With r²SCAN, we obtain for triclinic Zr$_{8}$Nb$_{7}$InC$_{16}$ (P$\bar{1}$) a shear modulus of 186 GPa and a Young's modulus of 451 GPa.

With HSE06, we obtain for antifluorite Rb$_{2}$O a formation energy of -0.85 eV/atom. Experimentally, Rb2O (Fm-3m) has a formation enthalpy of -78.9 kcal/mol (marked doubtful in source).

With r²SCAN, we obtain for tetragonal Rh$_{2}$HfSn (111) (I4/mmm) a work function of 4.18 eV.

Calculations on layered Li$_{2}$MnO$_{3}$ with HSE06 yield a calculated least direct gap of 4.19 eV. Measurements on Li2MnO3 (C2/m) find an optical gap of 2.03 eV (roughly, at an unstated temperature, from the optical absorption edge).